formula; symmetry; case; theory; average volume per atom [Å^3/atom]; measured
PdNiGeSi; Pm; -; PET-OMat-S (machine-learned potential); 14.3; -
B2 LiMg; -; -; r2SCAN+D3(BJ); 19.6; -
rhombohedral NiZn; #166; CuPt-type before relaxation; WC; 11.6; NiZn (Pm-3m): volume 12.30 Å³/atom (diffraction)
tetragonal Ga6Sb5Bi; #115; -; GGA-PBE; 30.6; -
wurtzite CdSe; P63mc; +0.8% biaxial strain in the (11-20) plane; GGA-PBEsol; 28.5; unstrained CdSe (P63mc): volume 28.05 Å³/atom (diffraction)
trigonal Mo2Se3Te; #156; uniaxially strained by -1% along [11-20]; PBE+D3(BJ); 20.6; -
orthorhombic WMoO6; #35; starting from Cmm2 polymorph 1; r²SCAN; 14.1; -
tetragonal Ba2Sr3Cr5O15; #99; -; PBE+U; 12.1; -